Calculated properties

According to r²SCAN, the (110) cubic BSb surface (3.7 Å thick film) has a computed bandgap of 1.0 eV.
At the HSE06@PBE level, the (010) surface of Cd2ZnS2Se (space group Imm2) (6.1 Å film) shows a computed E_g (direct) of 2.558 eV.
At the PBEsol level, the (11-20) CsBrF6 surface (space group R-3, #148) (4.0 Å thick film) shows an IP of 8.1 eV.
At the PBE level, a neutral vacancy on the C sublattice (site 2 of 2) in 4H-SiC (32-atom simulation cell) shows an average outward movement of the atoms coordinating the defect site of -0.001 Å and a largest host-atom relaxation distance of 0.091 Å.
At the r2SCAN+D3(BJ)-ATM level, a sheet of Mo3S4Se2 (space group Cm) (1 layer) (remark: doubtful: it includes the strain energy of another functional's geometry) shows a formation enthalpy of -0.9 eV per atom.
According to PBEsol, TiGeSi (space group Fdd2) has a DOS near E_F (about ±0.4 eV) of 0.363 states/eV per atom.
At the LDA level, the (001) rock-salt RbCl surface (13.1 Å thick film) shows an electron affinity χ of 1.7 eV. As measured, RbCl (Fm-3m) has an electron affinity of 0.5 eV (film, photoelectric yield with synchrotron radiation).
At the r²SCAN level, the (10-11) Sn4As3 surface (space group R-3m, #166) (3.5 Å thick film) (remark: doubtful) shows a DOS near E_F (about ±0.2 eV) of 0.321 states/eV per atom.
According to HSEsol, neutral antisite Si on the C sublattice (site 3 of 3) in ordered Sn0.2Si0.8C (space group I-4m2, #119) (50-atom simulation cell) has a computed width of the largest electronic gap close to E_F of 1.234 eV and a computed E_LUMO − E_HOMO of 1.234 eV.
At the PBE level, PtNiGe2 (space group Pmn21) shows a DOS at E_F of 0.312 states/eV per atom.
According to PBE, ordered CdZnSi0.5Ge0.5S4 (space group C2/m, #12) has a V/N of 20 Å³ per atom.
At the PBE level, the (001) LuNaO2 surface (space group I4_1/amd, #141) (7.5 Å thick film) shows an electron affinity χ of 1.5 eV.